{"compound": "orthorhombic Zr4CN", "space_group": "Cmmm", "system": "ε_biax = -2% in the (010) plane", "method": "DFT-HSE06", "volume [A^3/atom]": 16.0}
{"compound": "orthorhombic FrK4Br5", "space_group": "Immm", "method": "DFT-r2SCAN", "volume [A^3/atom]": 39.6}
{"compound": "HfMo2Si6", "space_group": "C222", "method": "HSEsol", "volume [A^3/atom]": 13.8}
{"compound": "hexagonal zinc sulphide", "system": "+1.2% axial strain in the [11-20] direction", "method": "DFT-r2SCAN", "volume [A^3/atom]": 19.7, "experimental value": "unstrained ZnS (P63mc): volume 19.81 Å³/atom (diffraction)"}
{"compound": "rhombohedral MgZn4S4Se", "space_group": "R3m", "method": "DFT-r2SCAN", "volume [A^3/atom]": 20.8}
{"compound": "cubic MgLu3C", "space_group": "Pm-3m", "method": "DFT-r2SCAN", "volume [A^3/atom]": 22.6}
{"compound": "ScPtNiZn", "space_group": "F222", "method": "HISS", "volume [A^3/atom]": 14.6}
{"compound": "orthorhombic Hf3TiPb2", "space_group": "Fmm2", "method": "DFT-r2SCAN", "volume [A^3/atom]": 22.4}
{"compound": "rhombohedral Ga2Al3As4Bi", "space_group": "R3m", "method": "DFT-r2SCAN", "volume [A^3/atom]": 24.5}
{"compound": "cubic Cu2O (copper(I) oxide)", "space_group": "Fm-3m", "method": "optB88-vdW", "volume [A^3/atom]": 11.4, "experimental value": "Cu2O (Pn-3m): volume 12.97 Å³/atom (diffraction)"}
{"compound": "LaCuSi", "space_group": "P63/mmc", "method": "HISS", "volume [A^3/atom]": 21.6, "experimental value": "volume 21.41 Å³/atom (diffraction)"}
{"compound": "hexagonal Y3PtAl3Si2", "space_group": "P-62m", "method": "DFT-PBEsol", "volume [A^3/atom]": 18.9}
{"compound": "trigonal AuCuAl", "space_group": "P3m1", "method": "r2SCAN-L", "volume [A^3/atom]": 14.9}
{"compound": "monoclinic Be2Zn2TeSe3", "space_group": "Pm", "system": "ε_biax = +1% in the (100) plane", "method": "r2SCAN+SOC", "volume [A^3/atom]": 21.6}
{"compound": "orthorhombic Y2Si3", "space_group": "Imm2", "method": "DFT (LDA)", "volume [A^3/atom]": 20.1}
{"compound": "trigonal PtAgCu", "space_group": "P3m1", "method": "r2SCAN+D3(BJ)", "volume [A^3/atom]": 14.4}
{"compound": "cubic CoSnGe", "space_group": "F-43m", "method": "DFT-r2SCAN", "volume [A^3/atom]": 17.0}
{"compound": "tetragonal W5TaAl2", "space_group": "P-4m2", "method": "DFT-r2SCAN", "volume [A^3/atom]": 15.6}
{"compound": "CdBe3S2Te2", "space_group": "Pm", "method": "DFT-r2SCAN", "volume [A^3/atom]": 21.1}
{"compound": "monoclinic In3Al2AsN2P2", "space_group": "Cm", "method": "r2SCAN+D3(BJ)-ATM", "volume [A^3/atom]": 19.0}
{"compound": "monoclinic Na3ZnF6", "space_group": "C2/m", "method": "DFT-r2SCAN", "volume [A^3/atom]": 12.5}
{"compound": "cubic ZrFeRhGa", "space_group": "F-43m", "system": "ε_biax = +0.75% in the (001) plane", "method": "MACE-MPA-0 (machine-learned potential)", "volume [A^3/atom]": 15.2}
{"compound": "La2PdCuAl4", "space_group": "Amm2", "method": "DFT-HSE06", "volume [A^3/atom]": 21.0}
{"compound": "CuAu-ordered copper indium sulfide", "system": "ε_biax = +3% in the (100) plane", "method": "MACE-MPA-0 (machine-learned potential)", "volume [A^3/atom]": 22.8, "experimental value": "unstrained CuInS2 (I-42d): volume 21.04 Å³/atom (diffraction)"}
{"compound": "trigonal Zn5Hg3S8", "space_group": "P3m1", "method": "DFT-r2SCAN", "volume [A^3/atom]": 21.8}
{"compound": "rhombohedral Hf3N", "space_group": "R-3c", "method": "vdW-DF3-opt2", "volume [A^3/atom]": 17.0}
{"compound": "tetragonal In2Ga2P3As", "space_group": "P-4m2", "method": "PET-OMAD-S (machine-learned potential)", "volume [A^3/atom]": 23.3}
{"compound": "orthorhombic PbSi3CGe3", "space_group": "Pmm2", "system": "ε_biax = +2.4% in the (100) plane", "method": "vdW-DF3-opt2", "volume [A^3/atom]": 21.3}
{"compound": "rhombohedral Ni3Ag3O4", "space_group": "R-3m", "method": "DFT-PBEsol", "remark": "doubtful", "volume [A^3/atom]": 13.5}
{"compound": "ZnGaAlS4", "space_group": "I-4", "method": "HISS", "volume [A^3/atom]": 20.8}
{"compound": "rhombohedral Ba2NF", "space_group": "R-3m", "method": "r2SCAN+D4", "volume [A^3/atom]": 22.7}
{"compound": "NiAs-type ScTe", "space_group": "P63/mmc", "system": "+1.5% uniaxial strain along [11-20]", "method": "DFT (LDA)", "volume [A^3/atom]": 24.1}